Computed values

* TiCu2Al (P4/mmm): HSE12 V/N 13.8 Å³/atom [experiment: TiCu2Al (Fm-3m): volume = 13.66 Å³/atom (diffraction)]
* NpGa2 (Fd-3m, cubic): MACE-MPA-0 (machine-learned potential) (remark: without LO-TO splitting) highest Γ-point phonon frequency 214 cm^-1
* Sb4Te3 (R-3m, rhombohedral), +1.2% uniaxial strain parallel to [0001]: rev-vdW-DF2 strain energy 0.430 meV atom⁻¹, uniaxial stress (tension positive) 0.363 GPa
* Ba2AuO2I (R-3m, rhombohedral): DFT-LDA V/N 27.0 Å³/atom
* Sr4AuHg3 (Pmm2, orthorhombic): SevenNet-0 (machine-learned potential) (remark: without LO-TO splitting) highest Γ-point phonon frequency 88 cm^-1
* BaTa3O8 (P21/m): GGA-PBEsol formation energy per atom -2.82 eV/atom
* SrMgAg4Sn2 (R-3m, rhombohedral): SevenNet-l3i5 (machine-learned potential) V/N 22.5 Å³/atom
* HfV3SiC2 (Cmcm, orthorhombic): MACE-MPA-0 (machine-learned potential) bulk modulus 215 GPa